First-principles data

GGA-PBEsol predicts that MgNb2O5 (Cmcm) has an average volume per atom of 12 A^3/atom.

GGA-PBEsol predicts that B1 PbSe has an average volume per atom of 28 A^3/atom. Experimentally, it has a volume of 28.67 Å³/atom (298 K, diffraction).

GGA-PBE gives F1 Rb1 (Fm-3m) an average volume per atom of 24 A^3/atom. Measurements on F1 Rb1 (Fm-3m) find a volume of 22.43 Å³/atom (diffraction).

GGA-PBEsol predicts that Hf2 O9 Pb3 Zr1 (Amm2) has an average volume per atom of 14 A^3/atom.

GGA-PBEsol gives O2 Si1 (P1) an average volume per atom of 17 A^3/atom. Experiment gives it a volume of 14.74 Å³/atom (diffraction).

GGA-PBE predicts that Au1 Cr1 S2 (R-3m) has an average volume per atom of 19 A^3/atom. Measurements on Au1 Cr1 S2 (R3m) find a volume of 18.78 Å³/atom (diffraction).

PET-OMAD-S (machine-learned potential) gives AlSb (F-43m) an average volume per atom of 29 A^3/atom. Measurements on AlSb (F-43m) find a volume of 28.86 Å³/atom (diffraction).

SevenNet-0 (machine-learned potential) gives rock-salt CdO an average volume per atom of 14 A^3/atom. Experimentally, CdO (Fm-3m) has a volume of 12.94 Å³/atom (diffraction).

PBE+D3(BJ) gives cubic perovskite CsCdBr3 an average volume per atom of 34 A^3/atom. As measured, CsCdBr3 (Pm-3m) has a volume of 30.28 Å³/atom (diffraction).

r²SCAN gives ordered Al0.5Ga0.5Sb (P-4m2) an average volume per atom of 29 A^3/atom.

GGA-PBEsol gives B1 ZnO an average volume per atom of 10 A^3/atom. When ZnO (P63mc) is measured, the volume is 11.80 Å³/atom (diffraction).

GGA-PBEsol gives Cu2 Pd1 Sn1 (P21/m) an average volume per atom of 14 A^3/atom.

GGA-PBEsol predicts that Mo1 Ta1 W2 (Cmm2) has an average volume per atom of 16 A^3/atom.

SevenNet-l3i5 (machine-learned potential) gives zinc-blende GaSb (F-43m) an average volume per atom of 29 A^3/atom.

PET-OMat-S (machine-learned potential) gives YbH2 (Pnma) an average volume per atom of 10 A^3/atom. Measurements on it find a volume of 11.78 Å³/atom (diffraction).

r²SCAN+rVV10 predicts that CsCl-type BeNi has an average volume per atom of 9 A^3/atom.